Simulation summary

1. MoTe2, freestanding sheet, bilayer, 180° twist, Te on top of Mo: DFT (LDA) calculated band gap 1.0 eV
2. KLaSb [Imm2]: DFT-PBEsol electronic density of states near the Fermi level (within about 0.4 eV) 0.658 states/eV per atom
3. Cd4S2SeTe [P-4m2], SL with (m, n) = (2, 2): PBE+D3(BJ) (remark: doubtful: it includes the strain energy of another functional's geometry) formation energy -0.5 eV per atom
4. N4Nb2TaV [Pmm2], SL with (m, n) = (2, 2): DFT (LDA) electronic density of states near the Fermi level (within about 0.4 eV) 0.149 states/eV per atom
5. HfTiN [Pmn21]: DFT (r2SCAN) electronic density of states near the Fermi level (within about 0.4 eV) 0.451 states/eV per atom
6. ordered TaAs0.5P0.5 [Imm2]: PET-OMat-S (machine-learned potential) formation energy -0.7 eV per atom
7. Ga2AsP [P21/m], 2 + 2 superlattice: PBE+D3 average volume per atom 22 Å3/atom
8. wurtzite AlAs [P63mc]: HSE06@PBE calculated band gap 2.4 eV [experiment: AlAs (F-43m): band gap = 2.16 eV]
9. Al2MnNi3Zn2 [P4mm], SL with (m, n) = (2, 2): DFT-PBEsol formation energy -0.4 eV per atom
10. Li4GaBSb2 [R-3m], 1 + 1 superlattice: DFT-PBE D_calc 4.223 g/cc, average nearest-neighbour interatomic distance 2.698 Å, lattice parameter along the a axis 4.617 Å, unit-cell parameter c 22.48 Å, mean separation ⟨d⟩ between gallium and its 8 closest neighbors 2.904 Å, mean separation ⟨d⟩ between boron and its 8 closest neighbors 2.745 Å
11. Al3As2Ga3P2Sb2 [Pc], SL with (m, n) = (2, 2): DFT-PBEsol mh* (harmonic average over directions) 0.169 m_e
12. matlockite-type BaBrF: DFT-PBEsol electron band mass 0.50 m_e
13. NbO8Sc2Ta [Cmmm], SL with (m, n) = (2, 2): MACE-MPA-0 (machine-learned potential) average volume per atom 12 Å3/atom
14. MoSTe, freestanding sheet, bilayer, parallel stacking, Te over Mo: PBE+D3(BJ) (remark: doubtful) work function Φ 5.9 eV
15. GaInO3 II: DFT-PBEsol lattice parameter along the a axis 3.329 Å, unit-cell parameter c 12.06 Å, D_calc 6.672 g/cc, average nearest-neighbour interatomic distance 1.992 Å, mean separation ⟨d⟩ between gallium and its 5 closest neighbors 1.938 Å [experiment: a = 3.31, c = 12.039 Å (database record of J. Inorg. Nucl. Chem. 30)]
16. AgMgY [P6_3/mmc]: DFT (r2SCAN) average volume per atom 23 Å3/atom [experiment: AgMgY (P-62m): volume = 23.37 Å³/atom (diffraction)]